DFT results

YScAlInN$_4$ (P2/m), neutral yttrium-on-scandium antisite (Y$_\text{Sc}$), 32 atoms per supercell by GW (G₀W₀@HSE06) -> calculated maximum gap around the Fermi energy 2.611 eV, calculated energy gap between occupied and unoccupied states 2.611 eV
Ba$_2$BiTaO$_6$ (R$\bar{3}$), yttrium dopant on a tantalum site (Y$_\text{Ta}$), on 1 of 4 sublattice sites by HSE06 -> calculated maximum gap around the Fermi energy 2.192 eV, calculated energy gap between occupied and unoccupied states 0.000 eV, highest spin magnetic moment among all atomic sites 0.179 Bohr magnetons; vs experiment: Ba2BiTaO6 (R-3): band gap 3.2 eV (film, 40 nm, optical absorption)
Ca$_3$MoO$_6$ (R$\bar{3}$) by HSE06 -> calculated maximum gap around the Fermi energy 4.114 eV, calculated energy gap between occupied and unoccupied states 4.114 eV
Zn$_2$GeO$_4$ (I4$_1$/amd), bismuth dopant on a germanium site (Bi$_\text{Ge}$), on 1 of 4 sublattice sites by vdW-DF2 (remark: doubtful) -> calculated maximum gap around the Fermi energy 0.225 eV; vs experiment: undoped Zn2GeO4 (willemite, R-3): band gap 4.6 eV
In$_5$AlP$_3$Sb$_3$ (Cm), tellurium dopant on an antimony site (Te$_\text{Sb}$) (next to 4 In), on 1 of 9 sublattice sites by HSE06 -> calculated maximum gap around the Fermi energy 0.589 eV, calculated energy gap between occupied and unoccupied states 0.000 eV
BaWO$_4$ (C2/c), germanium dopant on an oxygen site (Ge$_\text{O}$), on 1 of 16 sublattice sites by HSE06 (remark: doubtful: the cells may differ in a second way, such as a distortion that only some of them made, so their differences needn't come from the stated change) -> calculated maximum gap around the Fermi energy 2.006 eV, calculated energy gap between occupied and unoccupied states 1.843 eV
CuAlSSe (I2$_1$2$_1$2$_1$) by HSE06 -> calculated maximum gap around the Fermi energy 2.635 eV, calculated energy gap between occupied and unoccupied states 2.635 eV
Ba$_3$Y$_4$O$_9$ (R3), lanthanum dopant on a barium site (La$_\text{Ba}$) (site 3 of 3), La doping level: 11.1% by HSE06 -> calculated maximum gap around the Fermi energy 3.838 eV, calculated energy gap between occupied and unoccupied states 0.870 eV, total spin magnetic moment of the cell 1 Bohr magnetons, highest spin magnetic moment among all atomic sites 0.066 Bohr magnetons; vs experiment: undoped Ba3Y4O9 (R3): band gap 5.59 eV (powder, diffuse reflectance)